Computed values

- CaRh2P2 (space group I4/mmm): DFT (PBEsol) ab-plane electron-phonon resistivity at 300 K 85.30 μΩ cm, phonon contribution to the c-axis resistivity at 300 K 31.69 μΩ cm, electron-phonon mass enhancement parameter λ 0.524, mean free path l_e of conduction electrons at 300 K 5.344 nm
- ruthenium aluminide (RuAl) (space group P6₃/mmc, hexagonal): PET-OMAD-S (machine-learned potential) formation enthalpy -0.36 eV atom⁻¹ [lab value: RuAl (Pm-3m): formation enthalpy -120 kJ/mol]
- InAlN2 (space group Pmc21): PET-OMat-S (machine-learned potential) volume 13.1 Å³ per atom
- Cu3Au-type PbPt₃: EAM (force field) volume 18.8 Å³ per atom [lab value: volume 16.71 Å³/atom (diffraction)]
- AlIr₂W (space group P4/mmm, tetragonal): DFT-LDA density of states within about 0.2 eV of the Fermi energy 0.247 states/eV per atom, avg. Fermi velocity v_F 7.777 10⁵ m/s
- zinc-blende ZnSe, uniaxial strain ε = +2% along [001]: DFT-LDA harmonic mean of the directional hole effective masses 0.195 m0 [lab value: unstrained ZnSe (zincblende, F-43m): hole mass 0.6 m_e (300 K)]
- C15 Ni₂La (space group Fd3̄m, cubic): DFT (PBE) density of states within about 0.2 eV of the Fermi energy 0.589 states/eV per atom
- Al₂InPAs₂ (space group I4̄m2, tetragonal): DFT (PBEsol) formation enthalpy -0.37 eV atom⁻¹
- beta-cristobalite silica (space group I4̄2d, tetragonal): DFT (PBEsol) polycrystalline shear wave velocity 3.650 km/s, Debye temperature derived from elastic moduli 478.6 K [lab value: SiO2 (amorphous): transverse speed of sound 3.75 km/s (approximate); SiO2 (quartz, P3121): Debye temperature 570 K (298 K, from elastic constants, from room-temperature elastic constants)]
- lutetium nickel borocarbide (LuNi₂B₂C) (space group I4/mmm, tetragonal): DFT (PBEsol) density of states within about 0.2 eV of the Fermi energy 0.477 states/eV per atom, free-carrier plasma energy averaged over all directions 4.676 eV, free-carrier plasma energy in the ab plane 4.748 eV, c-axis Drude plasma frequency 4.529 eV, directionally averaged resistivity–mean free path product 9.781 10⁻¹⁶ Ω m², in-plane ρ_0 × λ (⊥ c) 9.662 10⁻¹⁶ Ω m² [lab value: plasma energy 4 eV (quoted from Bommeli et al. 1997), plasma energy 3.3 eV (in the basal plane, at room temperature, by infrared reflectance, on a single crystal), plasma energy 4 eV (single crystal)]
- Rh (space group Fm-3m): WC density of states within about 0.2 eV of the Fermi energy 1.269 states/eV per atom, avg. Fermi velocity v_F 6.207 10⁵ m/s
- wurtzite boron phosphide: PBEsol on HSE06 bands + SOC (remark: doubtful) spherically averaged electron mobility μ_n (300 K) 3428 cm²/Vs, in-plane (basal) electron mobility at 300 K 2732 cm²/Vs, electron mobility along the c axis at 300 K 4820 cm²/Vs, directionally averaged hole mobility at 300 K 1958 cm²/Vs, mobility of holes parallel to the basal plane at T = 300 K 2109 cm²/Vs [lab value: BP (F-43m): hole mobility 500 cm²/(V s) (300 K, drift mobility, purest material); BP (zincblende, F-43m): electron mobility 120 cm²/(V s) (300 K, drift mobility), electron mobility 120 cm²/(V s), hole mobility 500 cm²/(V s) (300 K, heavy holes)]
- titanium diantimonide (TiSb₂) (space group I4/mcm, tetragonal): DFT (PBE) (remark: doubtful) density of states within about 0.2 eV of the Fermi energy 0.261 states/eV per atom
- CuRhRuNb (space group P4mm, tetragonal): DFT (PBEsol) volume 14.0 Å³ per atom
- rock-salt calcium sulfide: DFT (PBE) volume 23.3 Å³ per atom [lab value: volume 23.03 Å³/atom (diffraction)]
- Al₂PSb (space group R3m, rhombohedral), same cell size and shape as Al₂PAs: r2SCAN+D4 density of states within about 0.2 eV of the Fermi energy 0.049 states/eV per atom